Q: What does DFT (LDA) give for hexagonal close-packed yttrium?
A: The density of states within about 0.2 eV of the Fermi level is 1.960 states/eV per atom and the mean Fermi velocity is 2.560 10⁵ m/s.

Task: estimate the SevenNet-0 (machine-learned potential) result for beta-AlGaO3.
Answer: formation energy -2.5 eV per atom

Task: estimate the optB88-vdW result for the NbO4V (100) surface [Imm2] (8.0 Å thick layer).
Answer: work function 4.4 eV

Task: estimate the DFT-HSE06 result for ordered InP0.5As0.5 [Pmn2_1].
Answer: computed widest gap near the Fermi level 0.969 eV and computed gap between filled and empty levels 0.969 eV

Q: What does DFT-PBE give for the (110) surface of TiCoCuAl [P4mm] (7.9 Å film)?
A: The work function is 4.2 eV.

Q: What does DFT-PBEsol give for BiSbTe [P3m1] (remark: doubtful)?
A: The elastic constant C44 is 35.37 GPa, the Poisson's ratio (Hill average) is 0.254, the longitudinal speed of sound in a polycrystal is 3.097 km/s, the transverse speed of sound in a polycrystal is 1.778 km/s and the elastic Debye temperature is 184.4 K.

Task: estimate the DFT-PBEsol result for a Sn substitutional on P (Sn_P) in ordered GaP0.2As0.8 [R3m] (substitution level 1/4) (remark: doubtful).
Answer: net spin moment of the cell 0.485 μB and largest spin moment on one atom 0.094 μB

Q: What does r2SCAN+rVV10 give for a 2D slab of Ge3SSeTe [P3m1] (3-layer) (remark: doubtful)?
A: The work function is 6.1 eV.

Task: estimate the mBJ result for a Bi substitutional on Si (Bi_Si) in beta-trisilicon tetranitride (substitution level 1/12) (remark: doubtful).
Answer: net spin moment of the cell 0.500 μB and largest spin moment on one atom 0.123 μB

Q: What does SCAN give for the MoSn2 (0001) surface [P6_222] (7.4 Å thick layer)?
A: The work function is 4.2 eV.

Task: estimate the DFT-PBEsol result for orthorhombic tridymite (silicon dioxide) [C222_1].
Answer: computed band gap 5.6 eV
Measurements on SiO2 (phase not stated) find a band gap of 9.0 eV (indirect).

Task: estimate the DFT (LDA) result for a sheet of 3R-WS2 [R3m] (3 layers) (remark: doubtful).
Answer: ionization potential 5.2 eV
When WS2 (R3m) is measured, the ionisation energy is 5.74 eV (film, 1 layer).

Q: What does HSEsol give for a neutral S vacancy defect (Vac_S) in copper indium disulfide (CuInS2) [P6_3/mmc] (periodic cell with 32 atoms)?
A: The computed widest gap near the Fermi level is 1.548 eV and the computed gap between filled and empty levels is 1.548 eV.
Experiment gives undoped CuInS2 (I-42d) a band gap of 1.53 eV (bulk).

Q: What does DFT-PBE give for the AsFe2Ga (100) surface [P2_1] (9.1 Å thick layer) (remark: doubtful)?
A: The computed band gap is 0.0 eV.

Q: What does DFT-PBE give for Co4Pd [Immm]?
A: The net magnetic moment is 1.4 μB per atom.

Q: What does LAK give for Fe2MoNi2 [C2/m] (remark: doubtful)?
A: The net magnetic moment is 1.3 μB per atom.

Q: What does vdW-DF-cx give for rock salt lithium hydride?
A: The volume is 8 Å³ per atom.
In the lab, it shows a volume of 8.16 Å³/atom (diffraction).

Q: What does DFT-PBEsol give for the (111) surface of VPt3 [Pm-3m] (4.5 Å film)?
A: The density of states within about 0.2 eV of the Fermi level is 0.994 states/eV per atom, the spin polarisation near the Fermi level is 11.36 % and the largest spin moment on one atom is 0.140 μB.

Q: What does DFT-PBEsol give for a neutral Te vacancy defect (Vac_Te) (site 5 of 6) in a sheet of Bi3SbTe6 (periodic cell with 20 atoms) (remark: doubtful)?
A: The ionization potential is 4.7 eV.

Task: estimate the DFT-r2SCAN result for the (010) surface of MnP-type PdGe [Pnma] (3.6 Å film).
Answer: work function 4.9 eV

Task: estimate the RPBE result for tetrataenite (FeNi).
Answer: net magnetic moment 1.6 μB per atom
Experimentally, Fe0.5Ni0.5 (alloy, Fm-3m) has a saturation moment per atom of 1.56 μB (single crystal, 300 K, disordered, volume magnetization).

Q: What does DFT-PBE give for CaO5PbSTi2 [Amm2] (remark: doubtful)?
A: The hole mass (harmonic mean over directions) is 1.037 m_e.

Q: What does SevenNet-l3i5 (machine-learned potential) give for the (010) surface of BaSrCuO3 [Imm2] (8.1 Å film)?
A: The surface energy is 0.7 J/m².

Q: What does DFT-PBEsol give for Cd4SSe5Zn2 [P3m1]?
A: The computed widest gap near the Fermi level is 0.598 eV and the computed gap between filled and empty levels is 0.598 eV.

Q: What does DFT-PBE give for a Ta substitutional on Nb (Ta_Nb) in ferroelectric LN (substitution level 1/8)?
A: The computed widest gap near the Fermi level is 3.430 eV and the computed gap between filled and empty levels is 3.430 eV.
As measured, undoped LiNbO3 (R3c) has an optical gap of 3.78 eV (single crystal, indirect, non-reduced crystal, optical absorption).

Q: What does DFT-PBEsol give for a (110) film of AuCu (about 10 Å thick) (remark: doubtful)?
A: The density of states within about 0.2 eV of the Fermi level is 0.302 states/eV per atom.

Task: estimate the DFT-PBE result for CN2Ti3 [P-3m1].
Answer: lowest optical phonon at the zone centre (negative if imaginary) 168.4 cm⁻¹

Q: What does rev-vdW-DF2 give for a 2D slab of Bi2I2MnP2 [R-3m] (2-layer)?
A: The largest spin moment on one atom is 4.067 μB.

Q: What does rSCAN give for Cu2Sb2Sr [P4/nmm]?
A: The density of states within about 0.4 eV of the Fermi level is 0.255 states/eV per atom.

Task: estimate the DFT-PBE result for the C2TaTi (11-20) surface [R-3m] (7.7 Å thick layer).
Answer: work function 3.6 eV

Q: What does rVV10 give for a sheet of SnGeF4 [P21] (2 layers)?
A: The cleavage energy is 0.5 J/m².

Task: estimate the DFT-PBE result for a neutral N vacancy defect (Vac_N) (next to 2 Sc and 4 Ti) in N2ScTi [Pmmn] (periodic cell with 32 atoms).
Answer: mean outward shift of the defect site's first shell of neighbours 0.101 Å and largest shift of a host atom 0.145 Å